First-principles data

## HgMg3SeTe3 in P3m1, No. 156
DFT-LDA results
lowest Γ-point phonon frequency excluding acoustic modes (imaginary reported as negative): 20.05 cm^-1

## BeInAlSe4 in I-4, No. 82
mTASK results
electron effective mass m*: 0.27 m_0

## BaBi in C2/m
PET-OMAD-S (machine-learned potential) results
modulus of rigidity (Hill average): 10.29 GPa
aggregate Young's modulus Y (VRH): 27.23 GPa
polycrystalline Poisson's ratio ν (Hill average): 0.322
longitudinal sound speed in the polycrystalline material: 2.353 km/s
shear sound speed (polycrystalline): 1.205 km/s
Debye temperature from elastic constants: 117.0 K

## RhTeS2 in C2/m, No. 12, +2.4% biaxial strain in the (001) plane
DFT (PBEsol) results
lowest Γ-point phonon frequency excluding acoustic modes (imaginary reported as negative): 58.65 cm^-1

## Nb3Au in Pm-3n, +1% biaxial strain in the (110) plane, other dimensions held
r²SCAN+SOC results
theoretical bandgap energy: 0.00 eV
measured: unstrained Nb3Au (A15, Pm-3n): band gap 0 eV (a metal, no gap)

## MgCd2O3 in P-3m1, No. 164, -0.75% biaxial strain in the (0001) plane
M08-HX results
theoretical bandgap energy: 5.33 eV

## NaAuS3 in C2/c
HSEsol results
remark: without LO-TO splitting
highest Γ-point phonon frequency: 468 cm^-1

## Sc2CrAuC in P4/mmm, at 4 GPa
BLYP results
remark: doubtful: differences from other cells or methods may come from unequal k-meshes, smearings or other settings
maximum local spin moment: 2.213 Bohr magnetons

## Zr2GaSb3 in P-4m2, No. 115
DFT (PBEsol) results
lowest Γ-point phonon frequency excluding acoustic modes (imaginary reported as negative): 86.66 cm^-1

## SnCd5Se5Te in P3m1, No. 156
OFR2 results
theoretical bandgap energy: 0.00 eV

## silver cadmium iodide (Ag2CdI4) in P-42m, No. 111
r2SCAN meta-GGA results
formation energy: -0.63 eV atom⁻¹

## Al8NP7 in P-4m2
AM05 results
theoretical smallest direct gap: 0.888 eV

## silicon phosphide (SiP) in R3m, No. 160, at 1 GPa
DFT-LDA results
theoretical bandgap energy: 0.00 eV
measured: SiP (Cmc21) at ambient pressure: band gap 1.71 eV

## In5PAs2Sb2 in C2/m, No. 12, +4.5% shear strain between [001] and [010]
PET-MAD-S 1.6 (machine-learned potential) results
remark: without LO-TO splitting
highest Γ-point phonon frequency: 219 cm^-1

## ordered Zn0.75Cd0.25Sn2 in Pm-3m, No. 221
r2SCAN meta-GGA results
remark: doubtful: differences from other cells or methods may come from unequal k-meshes, smearings or other settings
lowest Γ-point phonon frequency excluding acoustic modes (imaginary reported as negative): 42.16 cm^-1

## CsAuZnTe2 in Cmme, No. 67
r2SCAN meta-GGA results
V/N: 35.1 Å^3/atom

## Cd3Pt6CoNi2 in C2/m
PBEsol+SOC results
magnetic moment per atom: 0.33 Bohr magnetons per atom

## Rh3Cd in P6_3/mmc, No. 194
DFT-LDA results
formation energy: 0.12 eV atom⁻¹

## Sb2SSe2 in C2/m, No. 12
HSE06+D3(BJ) results
V/N: 24.6 Å^3/atom

## RbLaSTe in R3m
DFT (PBEsol) results
orientationally averaged effective hole mass (harmonic average): 0.581 m_0
modulus of rigidity (Hill average): 18.56 GPa
aggregate Young's modulus Y (VRH): 46.90 GPa
C11: 62.91 GPa
C12: 20.25 GPa

## MgHfGa6 in P4/mmm, No. 123
DFT (PBEsol) results
lowest Γ-point phonon frequency excluding acoustic modes (imaginary reported as negative): 73.06 cm^-1
basal-plane resistivity due to electron-phonon scattering at room temperature: 19.76 uOhm cm
c-axis resistivity due to electron-phonon scattering at room temperature: 19.12 uOhm cm
λ: 0.620
conduction-electron mean free path at room temperature: 6.422 nm

## SrMnCoP2 in I-4m2, No. 119
PET-OMat-S (machine-learned potential) results
V/N: 16.8 Å^3/atom

## ordered ZnS0.5Se0.5 in P3m1, No. 156, +2.25% uniaxial strain along [0001], other dimensions held
GLLB-SC results
theoretical smallest direct gap: 2.454 eV

## SrPdZn in P-6m2, No. 187
vdW-DF results
density of states within about 0.2 eV of the Fermi energy: 0.425 states/eV per atom
mean Fermi velocity ⟨v_F⟩: 6.972 10⁵ m/s